Simulation summary

DFT (PBEsol) run on ordered Mg0.5Cd0.5Cu2SiSe4 [Pm], (001) plane strained biaxially by +2% finished: total energy per atom referenced to zero strain = 5.823 meV/atom, average in-plane stress (σxx + σyy)/2 (tensile > 0) = 2.167 GPa
rev-vdW-DF2 run on ordered MoSe0.25Te1.75 [P3m1] finished: lattice constant a = 3.505 Å, cell parameter along the c axis = 27.86 Å, crystallographic density Dx = 7.598 g/cc, ⟨dNN⟩ = 2.702 Å
HSE06@PBE run on cesium lead tribromide [Amm2] (remark: doubtful: the k-mesh, or the interpolation on it, may be too coarse) finished: calculated bandgap energy = 2.55 eV
DFT-LDA run on barium yttrium tantalate [P4/mmm] (remark: doubtful) finished: hole conductivity effective mass (directional harmonic mean) = 0.706 m₀
DFT (PBE) run on ordered AlP0.5As0.5 [R-3m] finished: mean atomic volume = 17.4 A^3/atom
DFT-LDA run on Ba3ZrHf2O9 (barium zirconium hafnium oxide) [P4/mmm], uniaxially strained by +1.5% along [001] (remark: doubtful) finished: hole conductivity effective mass (directional harmonic mean) = 1.206 m₀
DFT (PBEsol) run on HgPb3STe3 [Pmm2] (remark: doubtful: the gap is so narrow that the bands may be inverted) finished: conduction-band effective mass = 0.15 m₀
DFT-LDA run on As4Si3 [P-43m], constrained to the Ge3As4 lattice finished: Poisson's ratio (Voigt–Reuss–Hill average) = 0.206, aggregate compressional wave velocity VP = 4.930 km s⁻¹, shear sound speed (polycrystalline) = 3.001 km s⁻¹, Debye temperature ΘD from the average sound velocity = 351.5 K
PBE+U run on GaNi2O6P [Cmcm] finished: magnetic moment = 0.00 μ_B/atom
DFT-LDA run on HfSSe, isolated sheet, strained +1% along both in-plane axes (remark: doubtful) finished: IP = 5.87 eV
DFT (PBEsol) run on Ta-V-Re compound TaVRe [Imma], uniaxially strained by +2% along [001] finished: mean atomic volume = 15.4 A^3/atom
MACE-MPA-0+D3(BJ) (machine-learned potential) run on ordered In0.25Ga0.75Te [P3m1], uniaxially strained by -1% along [1-100] finished: total energy per atom referenced to zero strain = 0.531 meV/atom, σ (uniaxial, tension positive) = -0.561 GPa
RPBE run on CuPt-ordered In0.5Ga0.5P [R3m] (remark: without LO-TO splitting) finished: highest-frequency Γ mode without LO–TO splitting = 334 cm⁻¹; vs experiment: In0.5Ga0.5P (alloy, F-43m): highest zone-centre phonon = 372 cm⁻¹ (infrared transmission)
SevenNet-l3i5 (machine-learned potential) run on As2Ga3P [Imm2], [010]–[100] shear strain: +3.38% finished: total energy per atom referenced to zero strain = 1.849 meV/atom, tangential stress = 0.780 GPa
PET-OMat-S (machine-learned potential) run on HfSnPt2S8 [C2/m] finished: Hill-averaged shear modulus GH = 26.81 GPa, Hill-averaged Young's modulus = 66.33 GPa, Poisson's ratio (Voigt–Reuss–Hill average) = 0.237, aggregate compressional wave velocity VP = 3.635 km s⁻¹, shear sound speed (polycrystalline) = 2.134 km s⁻¹, Debye temperature ΘD from the average sound velocity = 250.7 K
r²SCAN+D3(BJ) run on trigonal tellurium [P3221] finished: crystallographic density Dx = 6.190 g/cc, ⟨dNN⟩ = 2.850 Å, lattice constant a = 4.470 Å, cell parameter along the c axis = 5.935 Å, average distance from the Te site to its 2 nearest neighbors = 2.850 Å; vs experiment: density = 6.24 g/cm³ (hexagonal-rhombohedral, metallic), a = 4.456, c = 5.927 Å (A8, 298 K)
optB88-vdW run on GePtS2Se2 [P3m1], -1.5% biaxial strain in the (0001) plane finished: calculated bandgap energy = 0.00 eV
r2SCAN meta-GGA run on Mg2NiGaO5 [Ima2] finished: maximum local spin moment = 0.970 Bohr magnetons
HSE06@PBE run on 2H-SiC [P63mc], +1% biaxial strain in the (11-20) plane finished: calculated bandgap energy = 3.14 eV; vs experiment: unstrained SiC (2H, P63mc): band gap = 3.3 eV
DFT (PBEsol) run on monoclinic zirconium dioxide [P21/c] finished: average distance from the Zr site to its 7 nearest neighbors = 2.150 Å
DFT (PBE) run on Ir3SeTe5 [Cm], (010) plane strained biaxially by +0.8% finished: mean atomic volume = 24.1 A^3/atom
HSE06@PBE run on GaB5N3P3 [P-6m2] finished: calculated lowest direct band-gap energy E_dir = 0.973 eV
DFT (PBEsol) run on ordered In0.5Ga0.5S0.5Se0.5, isolated sheet finished: calculated bandgap energy = 1.96 eV
r2SCAN meta-GGA run on Sn3N4 [I-43d], at 15 GPa finished: lattice constant a = 7.037 Å, crystallographic density Dx = 7.857 g/cc, ⟨dNN⟩ = 2.047 Å, average distance from the Sn site to its 4 nearest neighbors = 2.047 Å; vs experiment: Sn3N4 (γ, spinel, Fd-3m) at ambient pressure: density = 7.42 g/cm³